EAM (force field) run on AgCu3Al (R3m) finished: Voigt–Reuss–Hill shear modulus = 27.22 GPa, polycrystalline Young's modulus (Hill) = 75.27 GPa, second-order elastic constant C11 = 157.0 GPa, second-order elastic constant C12 = 86.09 GPa, second-order elastic constant C13 = 78.28 GPa, second-order elastic constant C33 = 162.4 GPa
LDA run on InN (indium nitride) (F4̄3m) finished: Voigt–Reuss–Hill shear modulus = 49.97 GPa, polycrystalline Young's modulus (Hill) = 133.7 GPa, relative energy vs. the wurtzite polymorph = 10.71 meV/atom, Poisson's ratio (Voigt–Reuss–Hill average) = 0.338, Vickers hardness HV from an empirical formula = 7.545 GPa, longitudinal wave velocity of the polycrystalline aggregate = 5.408 km/s [measured: InN (P63mc): nanoindentation hardness 8.8 GPa (295 K, nanoindentation on the basal faces)]
SevenNet-0 (machine-learned potential) run on ordered In₀.₆Ga₀.₄P (R3m) finished: Voigt–Reuss–Hill shear modulus = 26.59 GPa, polycrystalline Young's modulus (Hill) = 69.54 GPa, second-order elastic constant C11 = 96.96 GPa, second-order elastic constant C12 = 42.42 GPa, second-order elastic constant C13 = 40.30 GPa, second-order elastic constant C33 = 102.5 GPa
PET-OMat-S+D3(BJ) (machine-learned potential) run on CdSiN₂ (R3m) finished: Voigt–Reuss–Hill shear modulus = 61.95 GPa, polycrystalline Young's modulus (Hill) = 162.7 GPa, second-order elastic constant C11 = 219.6 GPa, second-order elastic constant C12 = 84.90 GPa, second-order elastic constant C13 = 88.95 GPa, second-order elastic constant C33 = 381.0 GPa
r2SCAN run on zinc-blende CdSe (F-43m) finished: Voigt–Reuss–Hill shear modulus = 15.08 GPa, polycrystalline Young's modulus (Hill) = 41.26 GPa, second-order elastic constant C11 = 63.09 GPa, second-order elastic constant C12 = 46.42 GPa, second-order elastic constant C44 = 22.42 GPa [measured: CdSe (F-43m): Young's modulus 53 GPa (film, on GaSb (211)B substrate, nanoindentation); CdSe (P63mc): shear modulus 15.3 GPa]
rSCAN run on Ca₃PbS (Pm3̄m), at 1 GPa (remark: doubtful: differences from other cells or methods may come from unequal k-meshes, smearings or other settings) finished: Voigt–Reuss–Hill shear modulus = 31.85 GPa, polycrystalline Young's modulus (Hill) = 76.94 GPa, second-order elastic constant C11 = 112.4 GPa, second-order elastic constant C12 = 9.62 GPa, second-order elastic constant C44 = 22.89 GPa, Poisson's ratio (Voigt–Reuss–Hill average) = 0.208
PET-MAD-S 1.6 (machine-learned potential) run on NbP (niobium phosphide) (P6̄m2) finished: Voigt–Reuss–Hill shear modulus = 112.7 GPa, polycrystalline Young's modulus (Hill) = 276.7 GPa, second-order elastic constant C11 = 262.8 GPa, second-order elastic constant C12 = 96.05 GPa, second-order elastic constant C13 = 119.6 GPa, second-order elastic constant C33 = 345.3 GPa
PET-OMAD-S (machine-learned potential) run on CaMg₂Bi₂ (P3̄m1) finished: Voigt–Reuss–Hill shear modulus = 23.86 GPa, polycrystalline Young's modulus (Hill) = 58.45 GPa, second-order elastic constant C11 = 68.31 GPa, second-order elastic constant C12 = 22.65 GPa, second-order elastic constant C13 = 19.01 GPa, second-order elastic constant C33 = 61.57 GPa
MACE-MPA-0 (machine-learned potential) run on SrTi₂SnO₆ (P4/mmm) finished: Voigt–Reuss–Hill shear modulus = 91.85 GPa, polycrystalline Young's modulus (Hill) = 235.4 GPa, second-order elastic constant C11 = 303.9 GPa, second-order elastic constant C12 = 113.7 GPa, second-order elastic constant C13 = 115.4 GPa, second-order elastic constant C33 = 317.9 GPa
PET-OMat-S (machine-learned potential) run on Hf₂TaTiN₄ (Cmmm) finished: Voigt–Reuss–Hill shear modulus = 123.7 GPa, polycrystalline Young's modulus (Hill) = 323.3 GPa, Poisson's ratio (Voigt–Reuss–Hill average) = 0.307, longitudinal wave velocity of the polycrystalline aggregate = 6.048 km/s, isotropic aggregate VS = 3.192 km/s, elastic-constant Debye temperature TD = 478.1 K
PET-OMAD-S (machine-learned potential) run on ordered Sc₀.₅Al₀.₅N (R3̄m) finished: Voigt–Reuss–Hill shear modulus = 147.5 GPa, polycrystalline Young's modulus (Hill) = 363.3 GPa, second-order elastic constant C11 = 449.0 GPa, second-order elastic constant C12 = 127.2 GPa, second-order elastic constant C13 = 97.33 GPa, second-order elastic constant C33 = 488.4 GPa
r2SCAN+rVV10 run on anti-Ruddlesden-Popper Ca₄Sb₂O (I4/mmm) finished: Voigt–Reuss–Hill shear modulus = 38.05 GPa, polycrystalline Young's modulus (Hill) = 92.88 GPa, second-order elastic constant C11 = 115.8 GPa, second-order elastic constant C12 = 26.27 GPa, second-order elastic constant C13 = 29.10 GPa
PBEsol run on LiO₃Cl (Pnma) finished: Voigt–Reuss–Hill shear modulus = 10.24 GPa, polycrystalline Young's modulus (Hill) = 26.02 GPa, Poisson's ratio (Voigt–Reuss–Hill average) = 0.271, longitudinal wave velocity of the polycrystalline aggregate = 3.596 km/s, isotropic aggregate VS = 2.016 km/s
PET-OMat-S (machine-learned potential) run on InVCGe (R3m) finished: Voigt–Reuss–Hill shear modulus = 8.99 GPa, polycrystalline Young's modulus (Hill) = 25.87 GPa, second-order elastic constant C11 = 76.46 GPa, second-order elastic constant C12 = 62.26 GPa, second-order elastic constant C13 = 64.47 GPa, second-order elastic constant C33 = 116.8 GPa
GFN1-xTB (tight binding) run on Ga₂Al₃P₃As₂ (Cm) finished: Voigt–Reuss–Hill shear modulus = 35.04 GPa, polycrystalline Young's modulus (Hill) = 89.36 GPa
EAM (force field) run on Ta₆Co₇ mu phase finished: Voigt–Reuss–Hill shear modulus = 50.73 GPa, polycrystalline Young's modulus (Hill) = 138.4 GPa, second-order elastic constant C11 = 256.8 GPa, second-order elastic constant C12 = 139.6 GPa, second-order elastic constant C13 = 113.0 GPa, second-order elastic constant C33 = 286.5 GPa